Calculated properties

orthorhombic HfSi6Ta2 (space group C222) by rSCAN => N(E) within ~0.2 eV of E_F 0.202 states/eV per atom
tetragonal ordered Sn0.25Si0.75 (space group P-4m2), +0.75% uniaxial strain along [110] by PET-OMat-S (machine-learned potential) (remark: without LO-TO splitting) => highest phonon wavenumber at q = 0 (without LO–TO splitting) 444 cm-1
Sc2AlN3 (space group Immm) by r²SCAN => a 3.067 angstrom, lattice constant b 4.436 angstrom, c-axis length 9.191 angstrom, D_calc 4.220 g/cc, mean nearest-neighbour distance 2.129 angstrom, distance from scandium to the closest atom in its first coordination shell 2.164 angstrom
orthorhombic tridymite (O2Si) (space group C2221) by Tersoff (force field) => V/N 15.7 A^3/atom [measured: volume = 15.08 Å³/atom (diffraction)]